Computed values

compound, symmetry, case, experiment, theory, remark, result
wurtzite AlN, P63mc, -, "band gap 6.2 eV (2H, direct)", DD-r2SCANH, -, calculated smallest direct gap 6.670 eV
Y2ScGaN4, No. 47, at the lattice parameters of Y2ScInN4, -, DD-r2SCANH, -, calculated smallest direct gap 1.397 eV
Al4P3As, No. 115, biaxially strained by +2% in the (001) plane, -, TASK, -, calculated smallest direct gap 2.224 eV
W2Se3Te, No. 156, biaxially strained by +3% in the (0001) plane, -, LDA (VWN), -, calculated smallest direct gap 0.764 eV
CuAgZnSiSTe3, No. 1, biaxially strained by -1.6% in the (001) plane, -, PBEsol0, "doubtful: the k-points may have missed a band edge, or a crossing of bands", calculated smallest direct gap 1.779 eV
GaCl2I, No. 12, -, -, LDA, doubtful: it relaxed to a cell whose proportions differ from the given one's by over 8%, calculated smallest direct gap 2.799 eV
PbAl2Si2O8, No. 147, -, -, MS0, -, calculated smallest direct gap 4.714 eV
KCuO, No. 139, biaxially strained by +3% in the (001) plane, -, DD-r2SCANH, -, calculated smallest direct gap 3.931 eV
HfSiC2, No. 26, biaxially strained by -2.4% in the (001) plane, -, TASK, -, calculated smallest direct gap 0.900 eV
HgMg3O4, No. 115, -, -, HSE06, -, calculated smallest direct gap 2.098 eV
lithium telluride, No. 129, -, -, DD-r2SCANH, -, calculated smallest direct gap 3.742 eV
CaAlAsO, No. 186, -, -, HSE06, -, calculated smallest direct gap 3.209 eV; hole mass (harmonic mean over directions) 0.325 m_e
GaAlN2, R-3m, at 8 GPa, -, DD-RSH-CAM, -, calculated smallest direct gap 5.199 eV
Sr2ZrO4, No. 55, -, -, GW (G0W0 from PBEsol), -, calculated smallest direct gap 5.144 eV
CdAlSbSe, No. 160, biaxially strained by -2% in the (0001) plane, -, evGW0@r2SCAN, -, calculated smallest direct gap 1.487 eV
Mo3S3SeTe2, No. 8, -, -, PBEsol, -, calculated smallest direct gap 0.834 eV
Bi2GeO5, No. 36, biaxially strained by -0.75% in the (100) plane, "Bi2GeO5 (orthorhombic, Cmc21): optical gap 3.35 eV (powder, nanostructure, from absorption edge near 370 nm, nanosheet microflowers, UV-vis diffuse reflectance)", HSE12s, -, calculated smallest direct gap 4.090 eV
trigonal silver dicyanamide (AgC2N3), -, +4.5% shear deformation between [0001] and [11-20], -, HISS, -, calculated smallest direct gap 5.175 eV
zinc-blende SiGe, -, "ε = +2.25% along [110], all other strain components zero", -, WC, -, calculated smallest direct gap 1.212 eV
ScSI, No. 166, -, -, r2SCAN+D3(BJ), -, calculated smallest direct gap 2.076 eV
Li2BiSbSe4, No. 10, -, -, evGW0@PBEsol, -, calculated smallest direct gap 1.313 eV
MgZn4S5, No. 166, -, -, HSE06, -, calculated smallest direct gap 1.535 eV
BaBiO2I, I4mm, +6.75% shear strain between [100] and [001], -, r2SCAN-L, -, calculated smallest direct gap 2.442 eV
Be2SSe, No. 115, under an applied pressure of 4 GPa, -, HSE06, -, calculated smallest direct gap 3.527 eV
RbCdInF6, P312, -, -, PBEsol0+SOC, -, calculated smallest direct gap 7.230 eV
RbNaZn2P2, No. 99, -, -, HSE06, -, calculated smallest direct gap 1.262 eV
CdAlAsSe, No. 160, -, -, evGW@r2SCAN, -, calculated smallest direct gap 2.363 eV
Sr2BiSbO6, No. 148, under an applied pressure of 4 GPa, -, HSE06, -, calculated smallest direct gap 4.202 eV
Au2Ga2SeS3, Cm, -, -, TASK, -, calculated smallest direct gap 2.437 eV
CdSnZn2Te4, I-4, -, -, HSE06, -, calculated smallest direct gap 1.837 eV; hole mass (harmonic mean over directions) 0.469 m_e
Hf2PbSiO8, Cmm2, -, -, PBEsol, -, calculated smallest direct gap 1.258 eV
ZnIn2Se4, P-42m, +1% biaxial strain in the (001) plane, "unstrained ZnIn2Se4 (alloy, I-42m): smallest direct gap 1.82 eV", HISS, -, "calculated smallest direct gap 2.221 eV; energy relative to the unstrained cell 1.023 meV/atom; mean in-plane stress, positive in tension 0.585 GPa"